{"compound": "Ta2Nb4C3", "space_group": "Cm", "system": "neutral Ta vacancy (site 2 of 2), 27-atom cell", "method": "optB88-vdW", "DOS within ~0.4 eV of EF [states/eV per atom]": 0.507}
{"compound": "tetragonal SZO", "method": "PBEsol", "low-frequency dielectric constant": 50.0, "observed": "SrZrO3 (Pnma): static permittivity 38 (ceramic, 293 K)"}
{"compound": "tetragonal SrFeO2", "space_group": "#123", "method": "PBEsol", "DOS within ~0.4 eV of EF [states/eV per atom]": 0.464, "spin polarization around the Fermi energy [%]": -61.54, "largest single-site spin moment (m_max) [μB]": 2.780, "observed": "ordered moment 3.6 μB (for Fe, at 10 K, by neutron diffraction, on a powder)"}
{"compound": "monoclinic Sn2GeC2Si7", "space_group": "#8", "method": "LDA", "remark": "doubtful: it includes the strain energy of another functional's geometry", "Sn2Ge3Si7–Sn2C3Si7 mixing energy (Cm endmembers as reference) [meV per atom]": 136.1}
{"compound": "Ti", "system": "(111) film, about 14 Å thick", "method": "PBE", "lattice parameter a [angstrom]": 2.908, "mean nearest-neighbor separation [angstrom]": 2.822, "geometric thickness (center to center of the outermost atoms) [angstrom]": 11.64}
{"compound": "Pb4TeSe3", "space_group": "Pm-3m", "system": "neutral H interstitial, 32-atom cell, from the pure elements", "method": "PBEsol", "defect formation enthalpy ΔHf [eV]": 1.07}
{"compound": "cubic Li15Si4", "space_group": "#220", "system": "V_{Si}^0 center, 38-atom cell", "method": "PBE+D4", "DOS within ~0.4 eV of EF [states/eV per atom]": 0.191}
{"compound": "monoclinic hafnium titanate", "space_group": "#13", "system": "(001) surface plane, 10.3 Å film", "method": "r2SCAN", "E_vac − E_CBM [eV]": 3.64}
{"compound": "tetragonal Pb2SeS", "space_group": "#123", "method": "PBEsol", "isotropic shear modulus μ (Hill approximation) [GPa]": 30.64, "modulus of elasticity (Hill average) [GPa]": 77.86, "PbS–PbSe mixing energy (Fm-3m endmembers as reference) [meV per atom]": 13.17, "Voigt-Reuss-Hill Poisson ratio ν_VRH": 0.271, "aggregate compressional wave velocity VP [km/s]": 3.478, "shear sound speed (polycrystalline) [km/s]": 1.951}
{"compound": "monoclinic bismuth disulfide", "space_group": "#12", "system": "(001) surface plane, 22.0 Å film", "method": "PBEsol", "E_vac − E_VBM [eV]": 4.89}
{"compound": "orthorhombic bismuth fluoride", "space_group": "#62", "method": "PBEsol", "average volume per atom [Å³/atom]": 13.3, "observed": "BiF3 (Fm-3m): volume 12.09 Å³/atom (295 K, diffraction)"}
{"compound": "trigonal beryllium chloride", "space_group": "#164", "system": "2D form, 2 layers", "method": "PBEsol+D3(BJ)", "E_vac − E_VBM [eV]": 7.49}
{"compound": "orthorhombic W2SSe3", "space_group": "#31", "system": "S_{W}^0 center (next to 6 Se), 24-atom cell, from the pure elements", "method": "r²SCAN+rVV10", "remark": "doubtful: it includes the strain energy of another functional's geometry", "defect formation enthalpy ΔHf [eV]": 4.97}
{"compound": "orthorhombic zirconium germanate", "space_group": "#65", "system": "(010) surface plane, 16.7 Å film", "method": "HSE06@PBE", "E_vac − E_VBM [eV]": 8.51}
{"compound": "triclinic Pt5S2Se8", "space_group": "#1", "system": "vanadium incorporated on the Pt sublattice (site 1 of 5), 1 in 10", "method": "PET-OMat-S (machine-learned potential)", "remark": "doubtful: it includes the strain energy of another functional's geometry", "substitution energy [eV]": -0.31}
{"compound": "rock-salt hafnium mononitride", "system": "S_{N} center, 1 in 16", "method": "r2SCAN", "remark": "doubtful: it includes the strain energy of another functional's geometry", "substitution energy [eV]": 3.17}